Simulation summary

According to PBEsol, ZrTiPd (I4mm) has a mean atomic volume of 17.5 Å³ per atom.
According to HISS, monoclinic InAlMg₅Ca (C2/c) has a mean atomic volume of 23.9 Å³ per atom.
According to r²SCAN, ZrAl2Si (I4/mmm) has a mean atomic volume of 16.6 Å³ per atom.
According to r2SCAN+rVV10, Ba2La2CoTe2O12 (R-3) has a mean atomic volume of 13.5 Å³ per atom.
At the mBEEF level, rhombohedral Cs₄SSe (R3̄m) shows a mean atomic volume of 49.1 Å³ per atom.
According to PET-OMat-S (machine-learned potential), monoclinic AuNb₄ (C2/m) has a mean atomic volume of 18.1 Å³ per atom.
According to PBEsol, monoclinic Ag₁₀AuPt (Cm) has a mean atomic volume of 16.5 Å³ per atom.
According to PBEsol, Sr2ScO3F (P4/nmm) has a mean atomic volume of 14.8 Å³ per atom.
According to r²SCAN, orthorhombic Cd₂BeSeTe₂ (Imm2) has a mean atomic volume of 28.5 Å³ per atom.
According to PBEsol, tetragonal WMoTi₄P₄ (P4/m) has a mean atomic volume of 13.8 Å³ per atom.
At the GAM level, tetragonal Ta₂NbZrSi₂ (P4mm) shows a mean atomic volume of 16.8 Å³ per atom.
Measurements on AgAl (R-3m) find a volume of 17.18 Å³/atom (diffraction). According to r²SCAN, AgAl (P4/mmm) has a mean atomic volume of 16.6 Å³ per atom.
At the PBEsol level, rhombohedral Al₄Ag₃CuO₈ (R3̄m) shows a mean atomic volume of 10.7 Å³ per atom.
According to SevenNet-0 (machine-learned potential), CaRu2S5O (Cm) has a mean atomic volume of 17.8 Å³ per atom.
At the r²SCAN level, orthorhombic LiCsBr₂ (Immm) shows a mean atomic volume of 34.6 Å³ per atom.
According to PBEsol, Ge3Te4 (C2/m) has a mean atomic volume of 27.0 Å³ per atom.
According to EAM (force field), monoclinic Ag₇Au₃ (C2/m) has a mean atomic volume of 16.8 Å³ per atom.
According to MACE-MPA-0 (machine-learned potential), tetragonal AlCo₄B (I422) has a mean atomic volume of 10.4 Å³ per atom.
According to SevenNet-l3i5 (machine-learned potential), rhombohedral GaNi₂La (R3̄m) has a mean atomic volume of 18.4 Å³ per atom.
At the PBEsol level, orthorhombic GaAl₅In₂Sb₂As₆ (Fmm2) shows a mean atomic volume of 25.6 Å³ per atom.
According to PET-OMAD-S (machine-learned potential), tetragonal Rh₂TaMg (I4/mmm) has a mean atomic volume of 15.0 Å³ per atom.
Experimentally, TiErGe (P4/nmm) has a volume of 20.07 Å³/atom (diffraction). At the r²SCAN level, tetragonal TiErGe (P4/nmm) shows a mean atomic volume of 21.1 Å³ per atom.
At the r²SCAN level, Ti2GaSnGe2 (P1) shows a mean atomic volume of 17.2 Å³ per atom.
According to PBEsol, Ba2SnTe3 (P-3m1) has a mean atomic volume of 38.3 Å³ per atom.
According to PET-MAD-S 1.6 (machine-learned potential), triclinic AuAgIn₂As₄ (P1̄) (remark: doubtful: it relaxed to a cell whose proportions differ from the given one's by over 8%) has a mean atomic volume of 22.8 Å³ per atom.
At the HSE06 level, monoclinic TaTi₅ (P2/m) shows a mean atomic volume of 17.5 Å³ per atom.
At the MACE-MPA-0 (machine-learned potential) level, monoclinic GaSc₃Y₂N₆ (C2/m) shows a mean atomic volume of 12.4 Å³ per atom.
According to r2SCAN+D3(BJ), monoclinic BiBa₂Sb₃O₈ (Cm) has a mean atomic volume of 20.3 Å³ per atom.
At the PBEsol level, AgInSeSO8 (Cm) shows a mean atomic volume of 14.2 Å³ per atom.
According to PBEsol, orthorhombic ScLaAs₂Te₂ (Pmn2₁) has a mean atomic volume of 24.5 Å³ per atom.
According to r²SCAN, MgPb3SnS5 (R3m) has a mean atomic volume of 24.4 Å³ per atom.
According to MACE-MPA-0 (machine-learned potential), orthorhombic ZnCdLa₂SbPO₂ (I2₁2₁2₁) has a mean atomic volume of 20.8 Å³ per atom.